Compound  Symmetry  Case  Method  Remark  Result  experimental value
LiO₈  P1̄, No. 2  -  HSE06+D3(BJ)  -  calculated band gap 0.00 eV  -
CsKZrF₆  P312, No. 149  -  DFT (r2SCAN)  -  shear modulus (Hill average) 6.42 GPa; Young's modulus (Hill average) 17.04 GPa; Poisson's ratio (Hill average) 0.326; longitudinal speed of sound in a polycrystal 2.877 km/s; transverse speed of sound in a polycrystal 1.462 km/s  -
KIrSe₂  R3m, No. 160  -  revPBE0  -  calculated smallest direct gap 2.839 eV  -
AuInAg₂  P4/mmm, No. 123  -  N12  without LO-TO splitting  highest zone-center phonon 149 cm⁻¹  -
Mo₃HfS₇Te  P3m1, No. 156  -  rVV10  -  formation energy -0.93 eV per atom  -
Sn₆Si₃Ge  R3m, No. 160  at 4.5 GPa  DFT (r2SCAN)  -  volume 27.1 Å³ per atom  -
Ba4Sn2SeS7  P1  -  GAM  -  volume 32.4 Å³ per atom  -
ZnHgTe₂  P3m1, No. 156  (112̄0) biaxial strain, ε = -1.5%  M08-SO  -  calculated smallest direct gap 2.202 eV  -
BN  F-43m  +1.6% biaxial strain in the (110) plane  DD-r²SCANH  -  calculated smallest direct gap 10.92 eV  BN (hexagonal (h-BN), P63/mmc): smallest direct gap = 6.45 eV (film, doped, 300 K, photocurrent excitation spectroscopy)
Mn₃Co  Pm3̄m, No. 221  at the lattice parameters of Mn₃Ir  r²SCAN+SOC  -  density of states within about 0.2 eV of the Fermi level 0.523 states/eV per atom; largest spin moment on one atom 3.872 μB; largest orbital moment on one atom, in size 0.069 μB  -
Ta8In  I4/mmm  -  PET-OMat-S (machine-learned potential)  -  formation energy 0.04 eV per atom  -
CdHfZn4  P6/mmm  -  rev-vdW-DF2  -  density of states within about 0.2 eV of the Fermi level 0.294 states/eV per atom  -
Ag₂TeF₆  R3̄, No. 148  -  r²SCAN+D3(BJ)  -  formation energy -1.65 eV per atom  -
TiNiPt₅  P4/mmm, No. 123  -  DFT (r2SCAN)  -  density of states within about 0.2 eV of the Fermi level 0.951 states/eV per atom; spin polarisation near the Fermi level -42.46 %; largest spin moment on one atom 1.170 μB  -
MgHg₆Se₆Te  R3m, No. 160  -  PET-OMat-S+D3(BJ) (machine-learned potential)  -  formation energy -0.25 eV per atom  -
BaZn2AlSn  I4mm  -  DFT (r2SCAN)  -  phonon-limited resistivity at 300 K 27.0 μΩ cm  -